First-principles data

With PBEsol, we obtain for Ti3Se5 (C2/c) (+2.4% uniaxial strain along [010]) a mean atomic volume of 20.0 Å³/atom.
With HSE06, we obtain for NaInAs (C2/m) (remark: doubtful: it includes the strain energy of another functional's geometry) a heat of formation of -0.44 eV/atom.
With PBEsol, we obtain for LuCr₂AlO₆ (R3) (remark: doubtful) an electron effective mass m* of 2.43 m₀.
Calculations on strontium orthostannate (P4₂/ncm) (+1% [001] uniaxial strain, lateral dimensions fixed) with PBEsol0 yield a theoretical Eg (direct) of 5.151 eV and an optical transition energy (median) of 11.25 eV. Measurements on unstrained Sr2SnO4 (Cmce) find an optical gap of 4.6 eV (roughly, at an unstated temperature, by optical absorption).
Calculations on Sn5SiGe6 (P3m1) with GFN1-xTB (tight binding) yield a Hill shear modulus of 22.41 GPa, a Hill-averaged Young's modulus of 60.02 GPa, a c11 of 92.07 GPa, a c12 of 49.62 GPa, a c13 of 42.57 GPa and a c33 of 107.3 GPa.
Calculations on Y₄C₃ (I4̄3d) (under 1.5 GPa) with HSE06 yield a theoretical VBM–CBM gap of 1.09 eV.
Calculations on Sb₂Si₃S₉ (P6₃/m) (-2% equibiaxial strain in (0001)) with rev-vdW-DF2 yield a reciprocal of the direction-averaged inverse hole effective mass of 2.483 m₀, a strain energy of 3.599 meV/atom and a half-trace of the in-plane stress tensor (compression negative) of -1.110 GPa.
With r2SCAN+rVV10, we obtain for Mg2Ge3ZnO6 (Pm) (on the lattice of Mg2Sn3ZnO6) a mean NN distance of 1.974 Å and an average nearest-neighbor distance at the 4-coordinate Ge site of 2.062 Å.